DFT results

[DFT (r2SCAN)] MnP-type platinum monosilicide: energy of formation = -0.69 eV per atom [expt.: formation enthalpy -120 kJ/mol (298.15 K)]
[DFT (r2SCAN)] hexagonal Pd2SbTe (space group P-6m2): energy of formation = -0.40 eV per atom
[DFT (r2SCAN)] ThCu2Sn2 (space group P4/nmm): energy of formation = -0.37 eV per atom
[DFT (r2SCAN)] tetragonal AgZn2InPo4 (space group I-4): energy of formation = -0.25 eV per atom
[r2SCAN+rVV10] rhombohedral Th2Zn2Te (space group R-3m): energy of formation = -0.74 eV per atom
[rev-vdW-DF2] hexagonal TaWS4 (space group P-6m2): energy of formation = -0.99 eV per atom
[rev-vdW-DF2] trigonal Mg2In2SeS4 (space group P-3m1): energy of formation = -0.96 eV per atom
[r2SCAN+rVV10] orthorhombic ScTe5 (space group Cmcm): energy of formation = -0.54 eV per atom
[DFT (r2SCAN)] tetragonal Cu2CdSiSe4 (space group P-42m): energy of formation = -0.43 eV per atom
[DFT (r2SCAN)] orthorhombic Sr4Zr3O10 (space group Fmm2): energy of formation = -3.49 eV per atom
[r2SCAN+rVV10] Zn2SiSe4 (space group I-4): energy of formation = -0.68 eV per atom
[r2SCAN+rVV10] tetragonal Ba5Bi3F (space group I4/mcm): energy of formation = -1.72 eV per atom
[DFT (r2SCAN)] monoclinic Ti5TaN6 (space group C2/m): energy of formation = -1.81 eV per atom
[DFT (r2SCAN)] monoclinic Ga3Te2S2 (space group C2/m): energy of formation = -0.35 eV per atom
[DFT (r2SCAN)] orthorhombic Li3Au13 (space group Amm2): energy of formation = -0.25 eV per atom
[DFT (r2SCAN)] orthorhombic Ti3AlO (space group Cmcm): energy of formation = -1.39 eV per atom